Relaxed structures from a DFT study of Au on Dy's site in Dy2O3 (Ia-3)

They can include metastable forms and reference structures, such as a clean host or a free molecule. Learned potentials proposed many of the starting structures, and made any amorphous part.

A periodic cell (AuDy31O48, charge -2), relaxed in r2SCAN:
80
Lattice="0 0 -10.5989 0 10.5989 0 10.5989 0 0" pbc="T T T"
Dy 5.296 0 -10.579
Dy 5.291 5.317 -10.585
Dy 2.705 8.317 -10.585
O 3.982 1.512 -9.797
O 6.794 3.927 -9.578
O 1.501 6.689 -9.575
O 9.098 9.223 -9.574
O 4.511 8.876 -9.454
O 9.557 1.506 -9.248
O 1.039 3.828 -9.242
O 6.391 6.753 -9.205
O 1.305 9.579 -9.162
O 6.711 1.037 -9.11
O 3.914 4.294 -9.104
O 9.245 6.334 -9.115
Dy 5.252 2.593 -8.328
Dy 10.596 7.942 -8.294
Dy 8.304 0.001 -7.967
Dy 2.296 5.312 -7.96
Dy 7.603 5.291 -7.956
Dy 0.014 2.652 -7.619
Dy 5.293 7.978 -7.625
Au 2.567 9.567 -7.578
O 9.237 4.263 -6.789
O 3.913 6.343 -6.804
O 6.687 9.566 -6.821
O 1.289 1.181 -6.72
O 6.381 3.846 -6.7
O 0.987 6.748 -6.67
O 9.543 9.091 -6.687
O 4.428 1.694 -6.535
O 9.066 1.37 -6.359
O 1.513 3.965 -6.344
O 6.792 6.685 -6.35
O 3.926 9.164 -6.112
Dy 0.056 0 -5.363
Dy 2.667 2.286 -5.37
Dy 5.324 0.085 -5.346
Dy 7.938 3.001 -5.322
Dy 5.287 5.287 -5.331
Dy 10.595 5.281 -5.297
Dy 2.616 7.569 -5.291
Dy 7.94 8.302 -5.307
O 3.796 3.944 -4.254
O 9.09 6.671 -4.253
O 6.816 1.403 -4.246
O 1.49 9.208 -4.241
O 1.042 1.478 -3.91
O 9.536 3.799 -3.927
O 4.259 6.787 -3.93
O 6.361 9.12 -3.941
O 3.931 1.053 -3.793
O 6.663 4.271 -3.815
O 1.356 6.343 -3.794
O 9.236 9.556 -3.818
Dy 5.292 2.657 -2.994
Dy 10.588 7.967 -2.992
Dy 2.308 0.006 -2.663
Dy 7.62 0.011 -2.671
Dy 3.001 5.303 -2.656
Dy 8.28 5.3 -2.654
Dy 0.008 2.647 -2.326
Dy 5.303 7.975 -2.326
O 9.238 1.054 -1.509
O 1.364 4.267 -1.528
O 6.663 6.346 -1.5
O 3.928 9.561 -1.539
O 6.38 1.506 -1.403
O 4.264 3.843 -1.391
O 9.54 6.803 -1.379
O 1.042 9.113 -1.379
O 1.485 1.386 -1.057
O 3.792 6.682 -1.062
O 6.846 9.219 -1.104
O 9.106 3.937 -1.05
Dy 0.001 0.023 -0.022
Dy 7.937 2.312 -0.015
Dy 2.672 2.989 -0.006
Dy 0.012 5.312 -0.018
Dy 7.935 7.612 -0.003

A periodic cell (AuDy31O48, charge -1, atomic moments summing to 0.9 μB), relaxed in r2SCAN with forces of up to 0.13 eV/Å left:
80
Lattice="0 0 -10.5989 0 10.5989 0 10.5989 0 0" pbc="T T T"
Dy 5.271 0.014 -10.554
Dy 5.293 5.316 -10.595
O 3.982 1.537 -9.795
O 6.798 3.943 -9.577
O 1.484 6.686 -9.567
O 9.104 9.226 -9.572
O 9.556 1.506 -9.249
O 1.037 3.812 -9.239
O 6.357 6.809 -9.217
O 4.249 8.983 -9.24
O 1.297 9.61 -9.195
O 6.703 1.033 -9.098
O 3.916 4.307 -9.11
O 9.238 6.351 -9.114
Dy 5.26 2.615 -8.321
Dy 10.591 7.946 -8.296
Dy 2.299 5.301 -7.964
Dy 7.613 5.295 -7.959
Dy 8.31 10.598 -7.963
Au 2.616 9.818 -7.664
Dy 0.041 2.612 -7.63
Dy 5.312 7.953 -7.581
O 1.387 0.981 -6.783
O 9.261 4.236 -6.83
O 3.915 6.354 -6.798
O 6.699 9.558 -6.809
O 6.399 3.85 -6.697
O 1.019 6.764 -6.68
O 9.553 9.084 -6.677
O 4.452 1.714 -6.522
O 9.123 1.363 -6.356
O 1.515 3.896 -6.362
O 6.795 6.675 -6.344
O 3.907 9.216 -6.155
Dy 5.348 0.093 -5.343
Dy 2.705 2.273 -5.347
Dy 7.955 2.993 -5.329
Dy 0.004 5.27 -5.318
Dy 5.293 5.27 -5.324
Dy 2.629 7.584 -5.296
Dy 7.946 8.292 -5.298
Dy 0.025 10.571 -5.309
O 3.797 3.926 -4.254
O 9.105 6.658 -4.27
O 6.842 1.398 -4.23
O 1.497 9.207 -4.243
O 1.046 1.48 -3.941
O 9.546 3.803 -3.947
O 4.258 6.788 -3.939
O 6.358 9.117 -3.935
O 3.946 1.042 -3.783
O 6.67 4.26 -3.819
O 1.368 6.334 -3.819
O 9.231 9.539 -3.801
Dy 5.306 2.652 -2.985
Dy 10.594 7.94 -3.001
Dy 2.316 0.007 -2.661
Dy 3 5.301 -2.662
Dy 8.283 5.297 -2.663
Dy 7.603 10.597 -2.648
Dy 0.006 2.656 -2.339
Dy 5.301 7.968 -2.326
O 9.219 1.069 -1.522
O 1.359 4.275 -1.531
O 6.668 6.349 -1.508
O 3.922 9.548 -1.493
O 6.352 1.485 -1.374
O 4.268 3.845 -1.395
O 9.548 6.793 -1.384
O 1.027 9.108 -1.392
O 1.482 1.389 -1.077
O 9.099 3.932 -1.061
O 3.795 6.686 -1.06
O 6.805 9.215 -1.058
Dy 10.577 0.034 -0.051
Dy 7.932 2.316 -0.008
Dy 2.671 2.999 -0.017
Dy 10.596 5.294 -0.014
Dy 7.945 7.611 -0.011
Dy 2.637 8.291 -0.029

A periodic cell (AuDy31O48, charge +1, atomic moments summing to 0.9 μB), relaxed in r2SCAN with forces of up to 0.16 eV/Å left:
80
Lattice="0 0 -10.5989 0 10.5989 0 10.5989 0 0" pbc="T T T"
Dy 2.657 8.316 -10.596
O 3.845 1.452 -9.717
O 6.778 3.934 -9.565
O 1.489 6.708 -9.555
O 9.168 9.234 -9.561
O 9.556 1.508 -9.244
O 1.023 3.83 -9.246
O 6.295 6.849 -9.238
O 6.693 1.05 -9.115
O 3.913 4.264 -9.121
O 9.207 6.354 -9.09
O 4.156 9.308 -9.071
O 1.459 9.626 -9.022
Dy 5.287 2.638 -8.349
Dy 0.001 7.929 -8.273
Dy 2.299 5.296 -7.959
Dy 7.588 5.296 -7.959
Au 2.896 10.597 -7.959
Dy 8.312 10.596 -7.959
Dy 0.002 2.663 -7.646
Dy 5.287 7.955 -7.568
O 1.46 0.969 -6.895
O 4.158 1.286 -6.845
O 9.208 4.238 -6.828
O 3.914 6.329 -6.797
O 6.693 9.543 -6.802
O 6.295 3.745 -6.679
O 1.023 6.763 -6.673
O 9.555 9.084 -6.675
O 9.169 1.358 -6.356
O 1.49 3.884 -6.363
O 6.778 6.66 -6.353
O 3.846 9.14 -6.201
Dy 2.658 2.277 -5.321
Dy 7.951 2.969 -5.317
Dy 5.289 5.282 -5.307
Dy 10.586 5.275 -5.302
Dy 2.622 7.564 -5.283
Dy 7.957 8.268 -5.305
Dy 0.014 10.54 -5.303
Dy 5.326 10.558 -5.307
O 6.803 1.361 -4.269
O 3.793 3.898 -4.285
O 9.107 6.662 -4.257
O 1.494 9.205 -4.223
O 1.062 1.492 -3.989
O 9.535 3.789 -3.948
O 4.251 6.77 -3.922
O 6.355 9.095 -3.936
O 3.941 1.042 -3.848
O 6.669 4.242 -3.82
O 1.349 6.321 -3.797
O 9.242 9.551 -3.82
Dy 5.302 2.649 -3.002
Dy 10.597 7.934 -2.975
Dy 2.99 5.296 -2.66
Dy 8.277 5.297 -2.66
Dy 2.332 10.596 -2.659
Dy 7.62 10.595 -2.66
Dy 10.597 2.659 -2.345
Dy 5.303 7.944 -2.317
O 9.242 1.042 -1.499
O 1.349 4.272 -1.522
O 6.669 6.35 -1.499
O 3.942 9.55 -1.471
O 6.355 1.499 -1.382
O 4.251 3.824 -1.397
O 9.535 6.803 -1.371
O 1.062 9.1 -1.33
O 1.494 1.387 -1.096
O 9.106 3.93 -1.063
O 3.792 6.695 -1.035
O 6.803 9.232 -1.049
Dy 5.326 0.034 -0.012
Dy 0.013 0.051 -0.017
Dy 7.958 2.324 -0.013
Dy 2.622 3.028 -0.037
Dy 5.288 5.312 -0.012
Dy 10.585 5.317 -0.017
Dy 7.951 7.623 -0.003

A periodic cell (AuDy31O48, charge +3, atomic moments summing to 0.9 μB), relaxed in r2SCAN with forces of up to 0.88 eV/Å left:
80
Lattice="0 0 -10.5989 0 10.5989 0 10.5989 0 0" pbc="T T T"
O 6.784 3.936 -9.553
O 3.813 1.311 -9.499
O 1.473 6.805 -9.494
O 9.203 9.226 -9.538
O 9.504 1.545 -9.275
O 1.048 3.859 -9.253
O 6.327 6.826 -9.236
O 4.115 9.069 -9.221
O 6.677 1.042 -9.109
O 3.929 4.247 -9.113
O 9.209 6.326 -9.083
O 0.971 10.149 -8.469
Dy 5.333 2.696 -8.308
Dy 10.505 7.848 -8.192
Au 3.8 0 -7.948
Dy 2.321 5.3 -7.949
Dy 7.584 5.3 -7.949
Dy 8.307 10.598 -7.948
Dy 10.506 2.751 -7.705
Dy 5.333 7.902 -7.589
O 0.985 0.449 -7.43
O 9.209 4.273 -6.814
O 3.929 6.353 -6.782
O 6.675 9.555 -6.789
O 4.117 1.53 -6.675
O 6.329 3.772 -6.661
O 1.048 6.742 -6.644
O 9.505 9.053 -6.622
O 9.206 1.373 -6.36
O 1.473 3.795 -6.405
O 3.812 9.287 -6.397
O 6.784 6.662 -6.345
Dy 7.968 2.983 -5.294
Dy 0.009 5.272 -5.276
Dy 5.311 5.303 -5.29
Dy 2.639 7.606 -5.297
Dy 7.936 8.251 -5.277
Dy 5.36 0.002 -5.247
Dy 2.698 2.387 -5.2
Dy 10.525 10.503 -5.212
O 6.826 1.365 -4.264
O 3.808 3.929 -4.24
O 9.137 6.659 -4.245
O 1.503 9.22 -4.227
O 1.06 1.483 -4.024
O 9.559 3.796 -3.934
O 4.261 6.806 -3.936
O 6.34 9.121 -3.924
O 3.958 1.064 -3.79
O 6.687 4.25 -3.811
O 1.395 6.338 -3.809
O 9.233 9.525 -3.77
Dy 5.334 2.662 -2.969
Dy 0.019 7.917 -2.959
Dy 7.619 0.001 -2.65
Dy 2.338 0 -2.649
Dy 3.003 5.3 -2.647
Dy 8.295 5.298 -2.648
Dy 0.016 2.681 -2.34
Dy 5.33 7.938 -2.328
O 9.232 1.073 -1.527
O 1.395 4.258 -1.49
O 6.686 6.35 -1.489
O 3.958 9.537 -1.507
O 6.339 1.476 -1.374
O 4.26 3.791 -1.362
O 9.557 6.804 -1.365
O 1.059 9.116 -1.274
O 1.502 1.38 -1.071
O 9.138 3.94 -1.05
O 3.808 6.67 -1.055
O 6.827 9.233 -1.037
Dy 10.524 0.096 -0.085
Dy 2.697 8.213 -0.1
Dy 5.361 10.595 -0.05
Dy 7.934 2.349 -0.022
Dy 2.639 2.993 0.001
Dy 0.01 5.329 -0.023
Dy 5.312 5.294 -0.009
Dy 7.966 7.615 -0.003

A periodic cell (AuDy31O48, charge -4), relaxed in r2SCAN with forces of up to 0.11 eV/Å left:
80
Lattice="0 0 -10.5989 0 10.5989 0 10.5989 0 0" pbc="T T T"
Dy 7.924 2.266 -10.589
Dy 2.656 2.936 -10.582
Dy 5.276 5.277 -10.593
Dy 7.922 7.603 -10.582
Dy 5.278 10.582 -10.58
Dy 0.139 0.043 -10.48
Dy 2.669 8.312 -10.513
O 4.526 1.935 -10.366
O 6.806 3.915 -9.557
O 1.496 6.613 -9.574
O 9.059 9.208 -9.536
O 4.413 8.941 -9.346
O 9.514 1.482 -9.203
O 0.949 3.882 -9.218
O 6.367 6.756 -9.207
O 6.691 0.977 -9.052
O 3.899 4.329 -9.097
O 9.203 6.306 -9.135
O 1.238 9.294 -9.147
Au 2.42 0.88 -8.674
Dy 5.209 2.579 -8.361
Dy 10.555 7.89 -8.266
Dy 2.271 5.272 -7.96
Dy 7.586 5.275 -7.955
Dy 8.293 10.567 -7.937
Dy 0.081 2.573 -7.62
Dy 5.24 7.999 -7.581
O 9.236 4.245 -6.797
O 3.896 6.307 -6.799
O 6.698 9.53 -6.783
O 6.36 3.825 -6.712
O 1.02 6.755 -6.655
O 9.536 9.058 -6.63
O 1.226 1.092 -6.513
O 4.458 1.67 -6.504
O 9.054 1.349 -6.336
O 1.509 3.919 -6.32
O 6.78 6.651 -6.324
O 3.976 9.063 -6.095
Dy 5.279 0.004 -5.344
Dy 2.676 2.235 -5.344
Dy 7.921 2.972 -5.334
Dy 5.259 5.25 -5.333
Dy 10.596 5.255 -5.3
Dy 2.655 7.598 -5.303
Dy 7.92 8.259 -5.281
Dy 10.567 10.582 -5.251
O 6.836 1.356 -4.25
O 3.779 3.916 -4.264
O 9.086 6.628 -4.248
O 1.47 9.19 -4.241
O 1.02 1.461 -3.858
O 9.526 3.774 -3.933
O 4.252 6.757 -3.917
O 6.367 9.081 -3.901
O 3.932 1.026 -3.767
O 6.653 4.239 -3.82
O 1.338 6.324 -3.793
O 9.216 9.476 -3.758
Dy 0.005 7.934 -2.961
Dy 5.298 2.619 -2.949
Dy 8.264 5.269 -2.651
Dy 2.298 10.58 -2.651
Dy 2.992 5.293 -2.648
Dy 7.633 10.581 -2.639
Dy 10.586 2.616 -2.299
Dy 5.278 7.95 -2.303
O 9.277 1.004 -1.459
O 6.501 1.471 -1.466
O 4.297 3.945 -1.485
O 1.349 4.252 -1.513
O 6.661 6.338 -1.506
O 3.922 9.54 -1.518
O 9.515 6.787 -1.382
O 1.055 9.109 -1.376
O 1.498 1.396 -1.136
O 6.803 9.206 -1.066
O 9.068 3.909 -1.048
O 3.786 6.679 -1.043
Dy 10.597 5.288 -0.01

A periodic cell (AuDy31O48, charge -3, atomic moments summing to 0.8 μB), relaxed in r2SCAN:
80
Lattice="0 0 -10.5989 0 10.5989 0 10.5989 0 0" pbc="T T T"
Dy 7.936 2.281 -10.598
Dy 2.608 3 -10.589
Dy 5.276 5.296 -10.585
Dy 7.935 7.599 -10.586
Dy 5.338 10.513 -10.57
Dy 0.104 0.036 -10.508
Dy 2.67 8.302 -10.54
O 4.172 1.607 -10.031
O 6.784 3.906 -9.566
O 1.502 6.628 -9.577
O 9.073 9.222 -9.546
O 4.419 8.911 -9.367
O 9.513 1.503 -9.212
O 0.952 3.892 -9.226
O 6.375 6.746 -9.212
O 1.281 9.347 -9.162
O 6.7 1.003 -9.08
O 3.902 4.29 -9.102
O 9.217 6.321 -9.127
Au 2.369 0.911 -8.585
Dy 5.249 2.587 -8.328
Dy 10.584 7.917 -8.28
Dy 2.281 5.284 -7.955
Dy 7.593 5.284 -7.957
Dy 8.3 10.584 -7.941
Dy 0.05 2.607 -7.622
Dy 5.246 7.994 -7.585
O 9.241 4.254 -6.799
O 3.906 6.302 -6.802
O 6.704 9.543 -6.801
O 6.376 3.829 -6.704
O 1.028 6.766 -6.663
O 1.278 1.058 -6.6
O 9.551 9.076 -6.649
O 4.45 1.673 -6.521
O 9.079 1.358 -6.335
O 1.51 3.918 -6.327
O 6.786 6.658 -6.333
O 3.985 9.062 -6.103
Dy 5.282 0.003 -5.353
Dy 2.685 2.25 -5.342
Dy 7.935 2.979 -5.328
Dy 0.005 5.27 -5.3
Dy 5.275 5.259 -5.331
Dy 2.662 7.599 -5.3
Dy 7.932 8.273 -5.295
Dy 10.589 10.578 -5.267
O 3.795 3.908 -4.251
O 9.098 6.648 -4.255
O 6.834 1.372 -4.234
O 1.481 9.199 -4.242
O 1.031 1.474 -3.895
O 9.532 3.788 -3.936
O 4.259 6.745 -3.921
O 6.373 9.087 -3.917
O 3.932 1.027 -3.782
O 6.658 4.243 -3.814
O 1.355 6.322 -3.784
O 9.225 9.508 -3.779
Dy 5.296 2.614 -2.975
Dy 0.01 7.945 -2.972
Dy 2.997 5.28 -2.651
Dy 8.272 5.284 -2.657
Dy 2.31 10.589 -2.647
Dy 7.626 10.588 -2.649
Dy 10.586 2.623 -2.314
Dy 5.288 7.938 -2.325
O 9.249 1.028 -1.478
O 1.344 4.258 -1.519
O 6.66 6.326 -1.501
O 3.936 9.532 -1.523
O 6.407 1.467 -1.403
O 4.267 3.841 -1.406
O 9.521 6.799 -1.386
O 1.051 9.12 -1.384
O 1.491 1.401 -1.12
O 9.075 3.922 -1.056
O 3.791 6.655 -1.059
O 6.832 9.184 -1.093
Dy 10.589 5.311 -0.017

A periodic cell (AuDy31O48, charge -1, atomic moments summing to 1 μB), relaxed in r2SCAN with forces of up to 0.11 eV/Å left:
80
Lattice="0 0 -10.5989 0 10.5989 0 10.5989 0 0" pbc="T T T"
Dy 0.009 0.044 -10.573
Dy 5.294 0.004 -10.551
Dy 7.931 2.317 -10.585
Dy 5.276 5.331 -10.569
Dy 10.583 5.319 -10.579
Dy 7.933 7.623 -10.566
Dy 2.658 8.326 -10.556
O 4.011 1.576 -9.866
O 6.768 3.935 -9.545
O 1.479 6.7 -9.534
O 9.116 9.237 -9.535
O 9.545 1.519 -9.213
O 1.009 3.832 -9.208
O 6.333 6.809 -9.198
O 4.26 9.098 -9.201
O 6.698 1.044 -9.076
O 3.893 4.3 -9.089
O 9.213 6.351 -9.068
O 1.357 9.579 -9.069
Dy 5.247 2.618 -8.336
Dy 10.597 7.96 -8.254
Dy 8.298 0.009 -7.928
Au 2.79 0.074 -7.941
Dy 2.279 5.31 -7.927
Dy 7.567 5.307 -7.932
Dy 10.574 2.676 -7.601
Dy 5.248 7.995 -7.537
O 9.197 4.27 -6.774
O 3.894 6.311 -6.772
O 6.697 9.569 -6.785
O 1.286 1.087 -6.747
O 4.162 1.43 -6.745
O 6.307 3.784 -6.657
O 1.011 6.791 -6.645
O 9.55 9.102 -6.641
O 9.086 1.381 -6.318
O 1.47 3.934 -6.318
O 6.777 6.67 -6.313
O 4.007 9.032 -6.011
Dy 2.63 2.29 -5.299
Dy 7.923 2.997 -5.283
Dy 5.271 5.29 -5.29
Dy 10.576 5.307 -5.273
Dy 2.644 7.59 -5.254
Dy 7.931 8.294 -5.276
Dy 5.291 10.593 -5.31
Dy 10.585 10.586 -5.272
O 3.779 3.915 -4.251
O 6.797 1.393 -4.224
O 9.084 6.679 -4.223
O 1.473 9.227 -4.212
O 1.033 1.503 -3.911
O 9.528 3.811 -3.907
O 4.251 6.758 -3.878
O 6.36 9.117 -3.901
O 3.916 1.064 -3.803
O 6.652 4.263 -3.78
O 1.336 6.339 -3.757
O 9.22 9.556 -3.779
Dy 5.288 2.651 -2.963
Dy 10.586 7.959 -2.953
Dy 2.309 0.009 -2.628
Dy 7.601 0.012 -2.63
Dy 2.985 5.309 -2.63
Dy 8.268 5.309 -2.625
Dy 10.586 2.665 -2.294
Dy 5.295 7.964 -2.299
O 9.23 1.057 -1.474
O 1.341 4.281 -1.495
O 6.658 6.356 -1.472
O 3.924 9.559 -1.482
O 6.367 1.503 -1.369
O 4.249 3.859 -1.38
O 9.53 6.809 -1.342
O 1.037 9.124 -1.336
O 1.477 1.397 -1.045
O 9.087 3.943 -1.024
O 3.784 6.7 -1.017
O 6.812 9.223 -1.043
Dy 2.645 3.029 -0.001

A periodic cell (AuDy31O48, charge -1, atomic moments summing to 1 μB), relaxed in r2SCAN:
80
Lattice="0 0 -10.5989 0 10.5989 0 10.5989 0 0" pbc="T T T"
Dy 5.305 0.003 -10.579
Dy 2.654 8.315 -10.585
O 4.031 1.578 -9.9
O 6.784 3.928 -9.575
O 1.485 6.678 -9.567
O 9.111 9.225 -9.569
O 9.558 1.504 -9.244
O 1.021 3.816 -9.24
O 6.328 6.812 -9.231
O 4.21 9.152 -9.173
O 6.708 1.034 -9.105
O 3.906 4.292 -9.115
O 9.214 6.335 -9.106
O 1.332 9.541 -9.118
Dy 5.26 2.609 -8.359
Dy 10.595 7.938 -8.287
Dy 2.291 5.296 -7.959
Dy 7.577 5.296 -7.959
Au 2.811 10.596 -7.959
Dy 8.31 10.596 -7.959
Dy 10.595 2.655 -7.631
Dy 5.26 7.984 -7.558
O 1.332 1.053 -6.8
O 9.214 4.257 -6.812
O 3.906 6.301 -6.802
O 6.709 9.559 -6.812
O 4.209 1.44 -6.745
O 6.328 3.781 -6.686
O 1.021 6.777 -6.677
O 9.559 9.088 -6.674
O 1.485 3.914 -6.35
O 9.111 1.368 -6.349
O 6.785 6.665 -6.343
O 4.031 9.015 -6.018
Dy 2.654 2.277 -5.333
Dy 7.939 2.984 -5.316
Dy 5.285 5.278 -5.317
Dy 10.59 5.29 -5.305
Dy 2.654 7.573 -5.283
Dy 7.943 8.285 -5.304
Dy 0.011 10.569 -5.311
Dy 5.305 10.59 -5.339
O 6.815 1.382 -4.25
O 3.793 3.903 -4.28
O 9.097 6.665 -4.258
O 1.488 9.211 -4.242
O 1.048 1.486 -3.95
O 9.542 3.797 -3.942
O 4.26 6.743 -3.906
O 6.377 9.103 -3.924
O 3.932 1.05 -3.821
O 6.668 4.251 -3.813
O 1.347 6.324 -3.789
O 9.237 9.546 -3.813
Dy 5.304 2.641 -2.992
Dy 10.596 7.945 -2.988
Dy 2.998 5.296 -2.66
Dy 8.28 5.296 -2.66
Dy 2.322 10.596 -2.659
Dy 7.613 10.596 -2.66
Dy 10.596 2.648 -2.331
Dy 5.303 7.952 -2.327
O 9.238 1.046 -1.507
O 1.348 4.268 -1.53
O 6.667 6.342 -1.506
O 3.932 9.543 -1.497
O 6.378 1.49 -1.395
O 4.261 3.849 -1.412
O 9.542 6.796 -1.377
O 1.048 9.106 -1.37
O 1.488 1.382 -1.077
O 9.097 3.927 -1.061
O 6.815 9.211 -1.069
O 3.792 6.689 -1.039
Dy 0.011 0.024 -0.008
Dy 7.944 2.308 -0.014
Dy 2.654 3.019 -0.036
Dy 5.285 5.315 -0.002
Dy 10.59 5.303 -0.015
Dy 7.939 7.609 -0.004

A periodic cell (AuDy31O48, charge -4), relaxed in r2SCAN with forces of up to 0.14 eV/Å left:
80
Lattice="0 0 -10.5989 0 10.5989 0 10.5989 0 0" pbc="T T T"
Dy 7.931 2.274 -10.592
Dy 2.634 2.938 -10.568
Dy 5.272 5.285 -10.592
Dy 7.928 7.602 -10.584
Dy 5.307 10.564 -10.581
Dy 0.134 0.048 -10.486
Dy 2.668 8.312 -10.521
O 4.446 1.844 -10.27
O 6.796 3.912 -9.559
O 1.503 6.614 -9.579
O 9.063 9.213 -9.538
O 4.416 8.939 -9.352
O 9.495 1.492 -9.207
O 0.937 3.906 -9.214
O 6.371 6.753 -9.209
O 1.246 9.281 -9.152
O 6.7 0.982 -9.059
O 3.901 4.32 -9.097
O 9.204 6.309 -9.135
Au 2.296 0.892 -8.689
Dy 5.223 2.58 -8.357
Dy 10.557 7.893 -8.268
Dy 2.273 5.273 -7.961
Dy 7.59 5.275 -7.957
Dy 8.297 10.575 -7.938
Dy 0.093 2.563 -7.627
Dy 5.243 7.998 -7.584
O 9.239 4.252 -6.796
O 3.901 6.307 -6.8
O 6.7 9.533 -6.789
O 6.368 3.828 -6.706
O 1.023 6.759 -6.657
O 9.539 9.06 -6.631
O 1.237 1.095 -6.484
O 4.445 1.666 -6.524
O 9.058 1.349 -6.334
O 1.515 3.924 -6.317
O 6.782 6.654 -6.329
O 3.984 9.059 -6.092
Dy 5.281 0.009 -5.353
Dy 2.678 2.239 -5.341
Dy 7.931 2.976 -5.337
Dy 0.002 5.256 -5.302
Dy 5.264 5.251 -5.333
Dy 2.656 7.595 -5.3
Dy 7.924 8.263 -5.284
Dy 10.572 10.584 -5.244
O 3.791 3.916 -4.254
O 9.092 6.635 -4.252
O 6.837 1.363 -4.247
O 1.473 9.189 -4.241
O 1.021 1.462 -3.854
O 9.529 3.779 -3.934
O 4.257 6.752 -3.918
O 6.366 9.086 -3.909
O 3.937 1.026 -3.774
O 6.658 4.243 -3.819
O 1.348 6.321 -3.788
O 9.216 9.479 -3.756
Dy 5.3 2.619 -2.961
Dy 0.011 7.935 -2.964
Dy 8.269 5.275 -2.653
Dy 2.997 5.286 -2.643
Dy 2.305 10.584 -2.649
Dy 7.632 10.583 -2.644
Dy 10.59 2.619 -2.3
Dy 5.282 7.947 -2.313
O 9.266 1.015 -1.465
O 6.474 1.467 -1.45
O 4.296 3.91 -1.459
O 1.35 4.257 -1.513
O 6.662 6.334 -1.505
O 3.933 9.535 -1.52
O 9.516 6.795 -1.384
O 1.056 9.115 -1.381
O 1.498 1.402 -1.156
O 9.067 3.918 -1.051
O 6.819 9.197 -1.081
O 3.79 6.672 -1.048
Dy 0.001 5.297 -0.013
